{"compound": "beta-NbNO", "experiment": "NbNO (P21/c): band gap 2.1 eV (film)", "method": "r²SCAN+D3(BJ)-ATM", "calculated Eg [eV]": 1.99}
{"compound": "GaAlB2N4", "space_group": "Cm", "system": "-2.4% biaxial strain in the (100) plane", "method": "HSE06", "calculated Eg [eV]": 5.18}
{"compound": "monoclinic Hf3S4Te2", "space_group": "C2/m, #12", "method": "rVV10", "calculated Eg [eV]": 0.00}
{"compound": "tetragonal Mg2PbSiP4", "space_group": "I-4, #82", "method": "TASK", "calculated Eg [eV]": 1.27}